barium titanium ruthenium oxide (Ba$_2$TiRuO$_6$) (space group #123), -0.5% isotropic strain within the (001) plane by PBEsol (remark: doubtful) => largest on-site spin moment 0.329 μ_B
Rb$_4$KNaAu$_2$O$_2$ (space group #123), -3% isotropic strain within the (001) plane by CHGNet 0.3.0 (machine-learned potential) => atomic volume 30 Å³/atom
ZrN (zirconium nitride) (space group #194), applied [11$\bar{2}$0]–[0001] shear of +2.25% by PBE => density of states within about 0.2 eV of the Fermi energy 0.274 states/eV per atom, energy relative to the unstrained structure 2.083 meV atom⁻¹, τ 2.469 GPa
rock salt magnesium sulfide (space group #225), -1.5% isotropic strain within the (001) plane by PBE => atomic volume 17 Å³/atom; vs expt.: unstrained MgS (Fm-3m): volume = 17.61 Å³/atom (diffraction)
YSc2AlN4 (space group Pmm2) by LDA (remark: doubtful: it includes the strain energy of another functional's geometry) => formation energy per atom -1.9 eV/atom
MoSi$_4$C$_5$ (space group #156), [0001] axis strained uniaxially by +3% by PBEsol => atomic volume 11 Å³/atom
Li$_3$Te$_4$TaO$_{12}$ (space group #1) by PBE => atomic volume 15 Å³/atom
gallium aluminum sulfide (GaAlS$_3$) (space group #155) by MACE-MPA-0+D3(BJ) (machine-learned potential) => atomic volume 18 Å³/atom